Computed values

When ordered Sn0.25Ge0.75O2 (R-3) is calculated with HSE06@PBE, the calculated smallest direct gap is 2.728 eV.
We ran HSE06@PBE on A-type Y2O3 (+1% biaxial strain in the (10-10) plane) and found that its calculated smallest direct gap is 6.282 eV. As measured, unstrained Y2O3 (Ia-3) has a band gap of 5.6 eV (approximate value).
We ran PBE0 on cubic K3Bi (Fm-3m) (+2% uniaxial strain along [110]) and found that its calculated smallest direct gap is 1.337 eV.
When NaAg3S2 (Fd-3m) is calculated with HSE06@PBE, the calculated smallest direct gap is 2.106 eV.
When BiCl3 (P-3) is calculated with HSE06@PBE, the calculated smallest direct gap is 4.142 eV.
When Sc2CdS4 (Fd-3m) is calculated with DFT-LDA, the calculated smallest direct gap is 0.657 eV. In the lab, it shows an optical gap of 2.3 eV (spinel, optical absorption).
We ran GLLB-SC on a 2D slab of HfS2 (+1% uniaxial strain along a shortest lattice vector) and found that its calculated smallest direct gap is 3.171 eV.
When La2Si2O7 (Fd-3m) (-2.4% uniaxial strain along [001]) is calculated with HSE06 hybrid DFT, the calculated smallest direct gap is 5.510 eV.
We ran PBE+D2 on MoSeTe (P3m1) (+4.5% shear strain between [11-20] and [0001]) and found that its calculated smallest direct gap is 0.767 eV.
When Ca4Cl5F3 (P-43m) is calculated with DFT-LDA, the calculated smallest direct gap is 4.767 eV.
When Ga5AlP6 (P3m1) is calculated with DFT (PBE), the calculated smallest direct gap is 1.454 eV.
We ran DFT-LDA on In2Al3B3N8 (Pm) and found that its calculated smallest direct gap is 2.030 eV.
When cubic SrTiO3 (Pm-3m) (+1% biaxial strain in the (001) plane) is calculated with HSE06 hybrid DFT, the calculated smallest direct gap is 3.584 eV. In the lab, unstrained SrTiO3 (cubic perovskite, Pm-3m) shows a smallest direct gap of 3.77 eV (single crystal, 300 K, spectroscopic ellipsometry).
We ran DFT (PBEsol) on ScIn3O6 (R3) (-1.5% biaxial strain in the (0001) plane) and found that its calculated smallest direct gap is 2.308 eV.
When ZrSiO4 (I-4m2) is calculated with GW (G0W0 from PBE), the calculated smallest direct gap is 5.451 eV.
We ran HSE06 hybrid DFT on tetragonal gamma-LiAlO2 and found that its calculated smallest direct gap is 6.488 eV.
We ran PBE0@PBE on antifluorite Li2Te and found that its calculated smallest direct gap is 4.611 eV.
When In2GeSiO7 (Cm) (+1% biaxial strain in the (010) plane) is calculated with r2SCAN meta-GGA, the calculated smallest direct gap is 3.122 eV.
When a 2D slab of PbS (on the lattice of PbSe) is calculated with HSE06@PBE, the calculated smallest direct gap is 2.231 eV.
When ordered Ga0.5Al0.5N (Pm) (-1.5% biaxial strain in the (100) plane) is calculated with HSE06@PBE, the calculated smallest direct gap is 3.827 eV.
When ordered Ga0.25Al0.75N (Pm) (+2% biaxial strain in the (010) plane, other dimensions held) is calculated with HSE06@PBE, the calculated smallest direct gap is 4.456 eV. When Ga0.25Al0.75N (alloy, wurtzite, P63mc) is measured, the band gap is 5.25 eV (film, 300 K, deep-UV photoluminescence).
We ran DFT (PBEsol) on sulvanite-type Cu3TaS4 (P-43m) and found that its calculated smallest direct gap is 2.320 eV.
When NaLiSiH6 (F-43m) (-0.5% uniaxial strain along [111]) is calculated with GW (G0W0 from PBE), the calculated smallest direct gap is 4.241 eV.
When ScInGa2O6 (R3) (-0.75% biaxial strain in the (0001) plane) is calculated with HSEsol, the calculated smallest direct gap is 4.612 eV.
We ran GW (G0W0 from PBE) on Zn3SSe2 (P3m1) (+1% uniaxial strain along [1-100]) and found that its calculated smallest direct gap is 2.341 eV.
When ordered Sn0.5Si0.5O2 (Pc) is calculated with PBE+D3(BJ)+SOC, the calculated smallest direct gap is 3.320 eV.
We ran revTPSS on ordered ZnSe0.5Te0.5 (P-4m2) and found that its calculated smallest direct gap is 1.045 eV. In the lab, ZnSe0.5Te0.5 (alloy, F-43m) shows a band gap of 2.3 eV.
We ran DFT (PBE) on a 2D slab of H2ZnO2 (+2% biaxial strain in its plane) and found that its calculated smallest direct gap is 2.361 eV.
When W4Se3Te5 (P3m1) (+0.8% biaxial strain in the (0001) plane) is calculated with DFT-LDA, the calculated smallest direct gap is 0.793 eV.
We ran optB88-vdW on a 2D slab of ZrSe2 and found that its calculated smallest direct gap is 1.119 eV.
When LaLuAl2O6 (I-42m) (+1% biaxial strain in the (001) plane) is calculated with PBEsol0, the calculated smallest direct gap is 6.122 eV.
When a 2D slab of Cs2O is calculated with HSE06 hybrid DFT, the calculated smallest direct gap is 1.977 eV.